Simulation summary

Q: What does r2SCAN give for As2KRu2 [I4/mmm]?
A: The volume per atom is 21.6 Å³/atom.

Task: estimate the r2SCAN result for AsCoP2 [Immm].
Answer: net magnetization 0.00 μ_B/atom

Task: estimate the PBE result for TbCr2B6 [Immm] (remark: 4f moments left out).
Answer: net magnetization 0.00 μ_B/atom

Q: What does PBE give for Ba2Eu2Sb2O [I4/mmm]?
A: The volume per atom is 32.1 Å³/atom.

Q: What does r2SCAN+U give for F7Ti2 [I4/mmm]?
A: The mass per unit volume is 3.18 g cm⁻³, the energy above the convex hull of competing phases is 2 meV atom⁻¹ and the electronic DOS g(EF) is 0.25 per eV per atom.

Q: What does r2SCAN give for ThAuGe [P63/mmc]?
A: The net magnetization is 0.00 μ_B/atom.

Q: What does r2SCAN+U give for Ca4Co3O9 [P1]?
A: The E_f is -2.20 eV atom⁻¹.

In experiments on FeO3V (phase not stated), the saturation moment per atom is 0.03 μB (4.2 K, at 11 kG, weak net moment, vibrating coil magnetometer).
Q: What does r2SCAN+rVV10 give for FeO3V [R-3]?
A: The net magnetization is 0.60 μ_B/atom.

In experiments on CaB2O4 (Pccn), the volume is 10.35 Å³/atom (diffraction).
Task: estimate the r2SCAN result for calcium metaborate (CaB2O4) [P6_3].
Answer: volume per atom 8.9 Å³/atom

Task: estimate the r2SCAN result for FeP2RbZn [Cccm].
Answer: energy above the convex hull of competing phases 15 meV atom⁻¹

Q: What does PBEsol+DMFT at 600 K with a fixed double counting, paramagnetic give for Al4Fe16Nb6Si3 [I4/mmm] (double counting: fixed, kelvin: 600)?
A: The band gap of the paramagnetic state from DMFT is 0.0 eV, the mass enhancement m*/m from DFT+DMFT is 1.8, the γ_DMFT per f.u. is 154.1 mJ/(mol K²), the maximum persistent local moment μ_loc (one Cartesian component, paramagnetic DMFT) is 0.8 Bohr magnetons and the largest instantaneous local magnetic moment along one axis from DMFT is 1.97 Bohr magnetons.

Q: What does a learned potential, on a structure that the potential relaxed and DFT didn't give for O5TcY2 [C2/m]?
A: The MLIP-relaxed volume (no DFT relaxation) is 12.98 Å³/atom, the MLIP formation energy (MLIP-relaxed structure, no DFT relaxation) is -3.121 eV atom⁻¹ and the ML-potential decomposition energy (negative if stable, structure relaxed by the potential and not by DFT) is -13 meV atom⁻¹.

Q: What does r2SCAN+rVV10 give for disilyl telluride (Si2H6Te) [P2_1]?
A: The E_f is -0.01 eV atom⁻¹.

Task: estimate the DD-r2SCANH with spin-orbit coupling result for AgBr3Ca [P-3m1].
Answer: Eg^dir − Eg (DD-r2SCANH) 0.00 eV

Task: estimate the a fit to the RPA's screening (on r2SCAN's bands) result for boron nitride (BN) [Imm2].
Answer: range-separation parameter 1.16 Å⁻¹

Experimentally, KF (Fm-3m) has a formation enthalpy of -134.46 kcal/mol, or -2.9154 eV/atom (rock-salt).
Task: estimate the r2SCAN+U result for KF [Fm-3m].
Answer: E_f -2.94 eV atom⁻¹